Calculated properties

compound & symmetry & system & experiment & theory & remark & top optical phonon [cm⁻¹] \\
\hline
GaInNSb & R3m, rhombohedral & - & - & DFT (PBEsol) & without LO-TO splitting & 539 \\
ZrS₂ & P3̄m1, trigonal & - & highest zone-centre phonon = 332.7 cm⁻¹ (1T trigonal (phase I), powder, Raman scattering) & PBE+D3(BJ) & without LO-TO splitting & 324 \\
CoMnN & Pnma, orthorhombic & - & - & PET-OMat-S (machine-learned potential) & without LO-TO splitting & 453 \\
B₂NP & R3m, rhombohedral & biaxially strained by -1% in the (0001) plane & - & GFN1-xTB (tight binding) & without LO-TO splitting & 963 \\